When BeZn3S4 (space group P-4m2) is calculated with WC, the m<sub>h</sub>* (harmonic average over directions) is 0.410 m_e.
We ran SevenNet-0+D3(BJ) (machine-learned potential) on monoclinic CsRbLi<sub>4</sub>Cl<sub>6</sub> (cesium rubidium lithium chloride) (space group C2/m) and found that its atomic volume is 23 Å3/atom.
When CuSn2GaO4 (space group C2/m) (+3% uniaxial strain along [001], other dimensions held) is calculated with r²SCAN, the strain energy is 8.217 meV atom⁻¹ and the uniaxial stress σ (positive in tension) is 6.014 GPa.
We ran r²SCAN on monoclinic Ag<sub>2</sub>GeS<sub>3</sub>SeZn (space group Cm) and found that its formation enthalpy is -0.4 eV per atom.
When trigonal WAlC<sub>2</sub> (tungsten aluminum carbide) (space group P3m1) is calculated with RPA@r²SCAN, the formation enthalpy is 0.3 eV per atom.
We ran HSE06 on Zr2Ir3Cd2 (space group R-3m) and found that its atomic volume is 19 Å3/atom.
When orthorhombic CuAuSb<sub>4</sub> (copper gold antimonide) (space group Fdd2) is calculated with HSE06, the calculated band gap is 0.0 eV.
When rhombohedral CaAl<sub>2</sub>P<sub>2</sub> (calcium aluminum phosphide) (space group R-3m) is calculated with HLE17, the electron effective mass m* is 0.46 m_e.
When CsGaSe2 (space group C2/c) is calculated with r²SCAN (remark: without LO-TO splitting), the highest optical phonon frequency at Γ is 288 cm^-1.
We ran HSE06 on Gd2BiO2 (space group I4/mmm) (+1% uniaxial strain along [001]) and found that its net magnetization is 2.8 μB per atom.
We ran N12 on rock salt cadmium(II) sulfide (uniaxial strain ε = +1% along [110]) and found that its atomic volume is 20 Å3/atom. Experimentally, unstrained CdS (F-43m) has a volume of 24.81 Å³/atom (diffraction).
We ran HSE06 on tetragonal Mg-Zr-Zn compound MgZr<sub>2</sub>Zn (space group P4/mmm) and found that its formation enthalpy is 0.0 eV per atom.
We ran PET-OMat-S (machine-learned potential) on orthorhombic Y<sub>2</sub>NiGe (yttrium nickel germanide) (space group Amm2) and found that its bulk modulus is 77 GPa.
We ran LDA on hexagonal aluminium diboride (space group P6/mmm) and found that its atomic volume is 8 Å3/atom.
We ran BEEF-vdW on Y2PtAg (space group Amm2) and found that its density of states N(E) averaged over approximately E<sub>F</sub> ± 0.2 eV is 0.665 states/eV per atom and its average v<sub>F</sub> is 4.116 10⁵ m/s.
We ran r²SCAN on tetragonal Pb<sub>3</sub>ZnS<sub>4</sub> (lead zinc sulfide) (space group P4/mmm) (remark: doubtful) and found that its electron effective mass m* is 0.29 m_e.